| Compound | Space group | System | lab value | Theory | Volume [Å³/atom] |
|---|---|---|---|---|---|
| Sn8Rh4LaCa3 | Cm | - | - | PBEsol | 22 |
| AlPtCoRh | Pmmm | spins parallel | - | PBEsol | 13 |
| corundum-type titanium sesquioxide | R-3c | +1.5% uniaxial strain along [1-100] | unstrained Ti2O3 (R-3c): volume 10.53 Å³/atom (diffraction) | GFN1-xTB (tight binding) | 9 |
| SnHgCu2Te4 | Ama2 | - | - | SevenNet-l3i5 (machine-learned potential) | 31 |
| gallium(II) selenide | I4/mmm | - | GaSe (P63/mmc): volume 24.13 Å³/atom (diffraction) | LDA | 20 |
| BiFeTe | P2_1/c | - | - | HSE06 | 21 |
| Al5S6 | C2/m | - | - | r²SCAN | 17 |
| SrSi2-type barium disilicide | - | -1.2% biaxial strain in the (001) plane | unstrained BaSi2 (P-3m1): volume 25.20 Å³/atom (diffraction) | PET-OMat-S (machine-learned potential) | 26 |
| AgGdOSe | P4/nmm | - | - | r²SCAN | 19 |
| PbZr4C2Se | P-6m2 | - | - | MACE-MPA-0 (machine-learned potential) | 18 |
| CuNpPO | P4/nmm | +0.8% uniaxial strain along [001] | unstrained CuNpPO (P4/nmm): volume 14.57 Å³/atom (100 K, diffraction) | PBEsol | 14 |
| C6F4I2 | P21/c | at 1.5 GPa | C6F4I2 (P21/c) at ambient pressure: volume 17.39 Å³/atom (180 K, diffraction) | rVV10 | 16 |
| Ni3Mn | I4/mmm | - | Ni3Mn (Pm-3m): volume 11.60 Å³/atom (diffraction) | PBEsol | 11 |
| AsNi2GaO6 | R3 | - | - | HSE06 | 10 |
| TiVCSi | P-3m1 | - | - | PET-OMAD-S (machine-learned potential) | 12 |
| TaRuPb2O6 | P4/mmm | - | - | r²SCAN | 13 |
| PtV2Nb2 | Pm | Pm order with 55% unlike pairs | - | r²SCAN | 16 |
| Ge2S3Se | Cm | - | - | rVV10 | 27 |
| In3Pt4Y2 | P-3m1 | - | - | r²SCAN | 21 |
| TiZn6O8 | Fm-3m | - | - | SevenNet-0 (machine-learned potential) | 11 |
| Al5InAs3P3 | P3m1 | -0.75% uniaxial strain along [11-20] | - | SevenNet-l3i5 (machine-learned potential) | 23 |
| dimagnesium carbide | Fm-3m | +2% uniaxial strain along [111] | - | PBEsol | 13 |
| RbTe | Pbam | - | - | r²SCAN | 40 |
| HfMnCu2S4 | Fmm2 | - | - | r²SCAN | 20 |
| SnAg3Pt4 | I4/mmm | +1.2% biaxial strain in the (110) plane | - | PBEsol | 16 |
| Si4GeSn3 | P3m1 | +0.8% biaxial strain in the (0001) plane | - | r²SCAN | 26 |
| C2H2N6O4 | P21/c | at 6 GPa | C2H2N6O4 (P21/c) at ambient pressure: volume 11.47 Å³/atom (293 K, diffraction) | r²SCAN+rVV10 | 9 |
| Bi2ScGa | Ama2 | - | - | PBEsol | 28 |
| SnPb7Se8 | Fm-3m | +0.5% biaxial strain in the (001) plane | - | PBEsol | 28 |
| ZrCu2Te3 | P2_1/m | - | - | HSE06+D3(BJ) | 24 |
| Mg5Co6Al | Immm | - | - | r²SCAN | 14 |
| InTi4C2O | P-6m2 | - | - | HSE06 | 12 |